r²SCAN gives A-gadolinia a volume of 14.2 Å³/atom. Experimentally, Gd2O3 (Ia-3) has a volume of 15.80 Å³/atom (293 K, diffraction).
GFN1-xTB (tight binding) gives hexagonal close-packed rhodium metal a volume of 14.4 Å³/atom. Experimentally, Rh (Fm-3m) has a volume of 13.75 Å³/atom (diffraction).
r²SCAN gives HfZrNbN3 (I4mm) (+1.6% biaxial strain in the (001) plane) a volume of 11.9 Å³/atom.
PET-OMat-S (machine-learned potential) gives Mg2Zn2Si4P3N5 (P1, triclinic) a volume of 13.8 Å³/atom.